Simulation summary

PdAuSnSb [P3m1]; DFT-PBEsol (remark: without LO-TO splitting); top zone-centre optical mode: 188 cm^-1
rock-salt MgS [Fm-3m], at 5 GPa; PET-OMAD-S (machine-learned potential) (remark: without LO-TO splitting); top zone-centre optical mode: 296 cm^-1 [measured: MgS (Fm-3m) at ambient pressure: highest zone-centre phonon 240 cm⁻¹ (infrared spectroscopy)]
trigonal Mg₃Bi₂; DFT-PBEsol (remark: without LO-TO splitting); top zone-centre optical mode: 231 cm^-1
α-Li₂O; DFT-PBEsol (remark: without LO-TO splitting); top zone-centre optical mode: 539 cm^-1 [measured: highest zone-centre phonon 520 cm⁻¹ (antifluorite, powder, Raman spectroscopy)]
LiF [Fm-3m], at 5 GPa; DFT-PBE (remark: without LO-TO splitting); top zone-centre optical mode: 325 cm^-1 [measured: LiF (Fm-3m) at ambient pressure: highest zone-centre phonon 305.2 cm⁻¹]
Al1 Ru2 Ta3 [P4/mmm]; DFT-PBEsol (remark: without LO-TO splitting); top zone-centre optical mode: 290 cm^-1
FeAs2 [Pnnm]; PET-OMAD-S (machine-learned potential) (remark: without LO-TO splitting); top zone-centre optical mode: 325 cm^-1
Li2 Mg1 Pb1 [Fm-3m]; DFT-PBEsol (remark: without LO-TO splitting); top zone-centre optical mode: 318 cm^-1
TiTaNb2 [P4mm]; MACE-MPA-0 (machine-learned potential) (remark: without LO-TO splitting); top zone-centre optical mode: 202 cm^-1
Ag2 Au1 In1 [P-3m1]; DFT-r2SCAN (remark: without LO-TO splitting); top zone-centre optical mode: 160 cm^-1
gray tin (Sn); DFT-PBEsol (remark: without LO-TO splitting); top zone-centre optical mode: 181 cm^-1 [measured: Sn (diamond cubic (alpha-Sn), Fd-3m): highest zone-centre phonon 198 cm⁻¹ (film, 300 K, Raman spectroscopy)]
L12 YPt₃ [Pm-3m], biaxially strained by +1% in the (001) plane; DFT-r2SCAN (remark: without LO-TO splitting); top zone-centre optical mode: 195 cm^-1